Crystal & Space group & System & Theory & Remark & Ionization energy [eV] & experimental value \\
\hline
CsRbO2 & Imm2 & (100) surface, 6.3 Å film & PBE+D4 & - & 1.91 & - \\
Bi$_{4}$S$_{3}$Se$_{3}$ & - & 2D form & r2SCAN+rVV10 & - & 5.62 & - \\
GaIn$_{2}$Sb$_{3}$ & Imm2, No. 44 & (100)-oriented surface, 4.5 Å thin film & r2SCAN & - & 5.00 & - \\
AlGaN$_{2}$ & - & (11$\bar{2}$0)-oriented film, ~8 Å thick, outermost Ga replaced by In & r2SCAN & - & 5.34 & - \\
SnSi$_{2}$N$_{4}$ & P2$_{1}$/m, No. 11 & (010)-oriented surface, 7.6 Å thin film & r2SCAN & - & 5.77 & - \\
chalcopyrite InAgSe$_{2}$ & I$\bar{4}$2d, No. 122 & (110)-oriented surface, 8.6 Å thin film & LDA & - & 5.70 & - \\
wurtzite CdS & P63mc & (11-20) surface, 8.2 Å film & PBE & - & 6.11 & CdS (P63mc): ionisation energy = 7.26 eV (photoemission) \\
fluorite-type SrF$_{2}$ & - & (110)-oriented surface, 6.0 Å thin film & PBE & - & 5.75 & SrF2 (Fm-3m): ionisation energy = 10.96 eV (printed as work function, counted from valence band top) \\
SnGeSb$_{2}$Te$_{5}$ & Cm, No. 8 & (010)-oriented surface, 12.4 Å thin film & r2SCAN & - & 4.65 & - \\
ZrHfS$_{2}$Se$_{2}$ & Cm, No. 8 & 2D form, 1-layer slab & LAK & - & 6.17 & - \\
wurtzite GaN & - & (10$\bar{1}$0)-oriented surface, 11.0 Å thin film & PBEsol+D3(BJ) & - & 5.77 & GaN (P63mc): ionisation energy = 7.5 eV (p-type; sum of electron affinity and band gap) \\
In$_{2}$CS & P3m1, No. 156 & (11$\bar{2}$0)-oriented surface, 5.7 Å thin film & LDA & - & 5.07 & - \\
24H-CdI$_{2}$ & P3m1, No. 156 & 2D form, 1-layer slab & r2SCAN+D3(BJ) & - & 6.64 & - \\
GaCl$_{2}$ & Pnna, No. 52 & (001)-oriented surface, 4.7 Å thin film & PBE & - & 6.85 & - \\
Si2CGe & R3m & (11-20) surface, 3.5 Å film & PW91 & - & 4.92 & - \\
ferroelectric LiTaO3 & R3c & (11-20) surface, 10.3 Å film & HSE06@PBE & - & 8.01 & - \\
BiSb3Te6 & Pm & sheet, 1 layer & HSE06 & - & 5.26 & - \\
PtS$_{2}$ & - & 2D form & PBE & - & 6.36 & - \\
wurtzite InN & P63mc & (10-10) surface, 9.3 Å film & HSEsol & - & 5.76 & - \\
In4GaAs5 & Imm2 & (100) surface, 4.3 Å film & PBE & - & 5.13 & - \\
Sn$_{4}$Se$_{5}$S$_{3}$ & Cm, No. 8 & 2D form, 2 layers thick & rVV10 & doubtful & 6.11 & - \\
hexagonal diamond Si & P63/mmc & (0001) surface, 15.9 Å film, hydrogen-capped & HSE06@PBE & - & 4.82 & - \\
MoW$_{2}$S$_{6}$ & - & neutral Mo-on-S antisite (Mo$_{S}$) (next to 2 Mo and 1 W) in a sheet, cell size N$_{atoms}$ = 27 & PBE & doubtful & 5.14 & - \\
hexagonal Ba2Cl2PRb(11-20) slab & P-6m2 & 4.5 Å thick film & PBEsol & - & 3.06 & - \\